MACE-MPA-0 (machine-learned potential) gives CdHg3MgSe5 (C2221) a bulk modulus of 39 GPa.
LDA predicts that Co3Pd5 (P4/mmm) ((001) plane strained biaxially by -1.5%) has a volume per atom of 13 Å3/atom.
mBEEF gives TaSe5 (Cmcm) ((100) plane strained biaxially by -1%) an electronic DOS in a window of about ±0.4 eV centered on the Fermi energy of 0.322 states/eV per atom.
PBEsol gives Rh4Ni (R-3m) (remark: without LO-TO splitting) a highest-frequency Γ mode without LO–TO splitting of 271 1/cm.
r2SCAN gives Zr2Co2Sn (P4/mbm) (uniaxial strain ε = +1.5% along [001]) a mean ε_trans of -0.542 %.
HSE12 gives Ni5GaP (P4/mmm) ((100) plane strained biaxially by -0.8%) a volume per atom of 11 Å3/atom.
optB88-vdW predicts that PtSSe (P3m1) (uniaxial strain ε = -0.5% along [11-20]) (remark: doubtful: the gap is so narrow that the bands may be crossed or inverted) has a theoretical E_gap of 0.1 eV.
PET-OMat-S (machine-learned potential) predicts that SnReS4 (Pmma) has a G_H of 16.66 GPa, a Hill Young's modulus E_H of 43.77 GPa, a Hill-averaged Poisson ratio of 0.313, a longitudinal acoustic velocity (polycrystalline average) of 3.289 km/s, a transverse sound velocity v_t of the polycrystalline aggregate of 1.714 km/s and an elastic Debye temperature θ_D of 206.5 K.
BLYP gives Ti4ZnRh (P4/nmm) (pressurized to 4 GPa) an electronic DOS in a window of about ±0.4 eV centered on the Fermi energy of 0.775 states/eV per atom.
HSE06+D3(BJ) gives C18H12N2O2 (P-1) a volume per atom of 10 Å3/atom. In the lab, it shows a volume of 9.83 Å³/atom (diffraction).
r²SCAN+D3(BJ) gives LuHBrI (P3m1) a theoretical direct band gap of 3.740 eV.
LDA gives thiogallate-type CdAl2Se4 a direction-averaged hole mass m_h (harmonic mean) of 0.369 m_0.
LDA predicts that Pu2Pt2Pb (P4/mbm) has a volume per atom of 21 Å3/atom.
r2SCAN gives Lu6MnAs2 (P-62m) (constrained to the Sc6MnAs2 lattice) an electronic DOS in a window of about ±0.2 eV centered on the Fermi energy of 0.648 states/eV per atom.
LDA gives La2ScGaO6 (C2/m) a direction-averaged hole mass m_h (harmonic mean) of 1.231 m_0.
BEEF-vdW gives PtPdNi6Si4 (Pm) an electronic DOS in a window of about ±0.4 eV centered on the Fermi energy of 0.352 states/eV per atom.
BLYP predicts that AgCu5 (P-62m) has a minimum optical phonon frequency ω_min at the Γ point (imaginary modes negative) of 89.99 1/cm.
MS-B86bl gives InNi5 (P-62m) (remark: doubtful: it includes the strain energy of another functional's geometry) a ΔH_f of 0.0 eV atom⁻¹.
HSE06 gives YAB (YAl3B4O12) (R32) (at 8 GPa) a CBM effective mass of 1.90 m_0.
PBEsol predicts that Cs2LuScSe4 (R-3m) has a ΔH_f of -1.6 eV atom⁻¹.
PBEsol predicts that CoPtPdNi5 (P4/mmm) (-0.5% uniaxial strain along [110]) has a mean ε_trans of 0.168 %.
OFR2 predicts that Be2Cd3SSe4 (I-4m2) (+3% biaxial strain in the (001) plane) has a CBM effective mass of 0.14 m_0.
r²SCAN+rVV10 predicts that HfTiMo2O10 (P-1) (uniaxial strain ε = +1.6% along [001]) has a CBM effective mass of 1.19 m_0.
DD-r²SCANH predicts that ScZrTaO6 (P-31c) has a theoretical direct band gap of 5.865 eV.